TASK gives PbGe (P3m1) a density of states within about 0.2 eV of the Fermi energy of 0.092 states/eV per atom.

DFT-r2SCAN predicts that MgCu2In2S5 (Cm) (remark: without LO-TO splitting) has a highest phonon wavenumber at q = 0 (without LO–TO splitting) of 382 cm^-1.

DFT-r2SCAN gives SnGe4SSe4 (R3m) (-3% uniaxial strain along [0001]) a minimum optical phonon frequency ω_min at the Γ point (imaginary modes negative) of 37.88 cm^-1.

WC gives InNbO4 (P2/c) a volume per atom of 12.2 Å³/atom. Experiment gives it a volume of 11.96 Å³/atom (diffraction).

DD-PBE0 gives Mg2HgZnS4 (R3m) a calculated E_g (direct) of 2.446 eV.

PET-MAD-S 1.6 (machine-learned potential) predicts that NbAu3 (P4/mmm) has a volume per atom of 17.8 Å³/atom.

DFT-PBEsol predicts that Al3B2P5 (R3m) has a polycrystalline shear wave velocity of 4.860 km s⁻¹ and a Debye temperature from elastic wave velocities of 627.5 K.

DFT (LDA) gives ScTiZr6Cu4 (I4mm) (+2.4% biaxial strain in the (001) plane) a density of states within about 0.4 eV of the Fermi energy of 0.807 states/eV per atom.

DFT-HSE06 gives Ir3Ni2 (C2/m) a volume per atom of 12.6 Å³/atom.

rSCAN gives Sr2CaSnTe2Se2 (P2/m) (remark: doubtful: it includes the strain energy of another functional's geometry) an alloy formation enthalpy from the P2/m parent compounds Sr2CaSnTe4 and Sr2CaSnSe4 of 48.67 meV per atom.

DFT-HSE06 gives Sc3AlN4 (Pm-3m) (at 20 GPa) a calculated E_g (direct) of 1.265 eV.

PET-OMAD-S (machine-learned potential) predicts that Y2Zn3Al (Cm) has a formation energy of -0.46 eV per atom.

DFT-PBEsol predicts that RbCdP (P4/nmm) has an elastic tensor component C13 of 15.70 GPa, an elastic tensor component C33 of 37.08 GPa, an elastic tensor component C44 of 12.82 GPa, a Voigt-Reuss-Hill Poisson ratio ν_VRH of 0.246, an isotropic aggregate V_P of 3.309 km s⁻¹ and a polycrystalline shear wave velocity of 1.922 km s⁻¹.

DFT-r2SCAN gives Ti2ZnN (Cmcm) a density of states within about 0.4 eV of the Fermi energy of 0.510 states/eV per atom.

DFT-r2SCAN predicts that TiNb2Si2C5 (P3m1) has a cell parameter a of 3.240 Å, a c-axis lattice parameter of 13.64 Å, a calculated density of 4.684 g/cm^3 and a mean nearest-neighbour distance of 1.977 Å.

PET-OMAD-S (machine-learned potential) predicts that Cs2MgBr4 (I4/mmm) has a formation energy of -1.82 eV per atom.

DFT-PBEsol predicts that KRbLaAsSe4 (P2/m) has a CBM effective mass of 0.26 m₀.

DFT-r2SCAN predicts that Cs3TeO4H (P-43m) has a hole effective mass (harmonic mean over directions) of 0.740 m₀.

MS-B86bl gives TiZn2Sb (P4/mmm) (remark: doubtful) a mean carrier speed at the Fermi energy of 4.728 10⁵ m/s.

rVV10 gives NS2O (P-1) (at 6 GPa) a calculated band gap of 1.27 eV.

DFT-r2SCAN gives LaZnSi (I41md) (remark: without LO-TO splitting) a highest phonon wavenumber at q = 0 (without LO–TO splitting) of 313 cm^-1.

MS-PBEl gives InGa2Al2Sb5 (Imm2) a calculated E_g (direct) of 0.540 eV.

PET-OMAD-S (machine-learned potential) predicts that Pb2Ge3C (Cm) has a minimum optical phonon frequency ω_min at the Γ point (imaginary modes negative) of 37.14 cm^-1.

vdW-DF3-opt2 gives TiSiC2 (Pmc21) a formation energy of -0.18 eV per atom.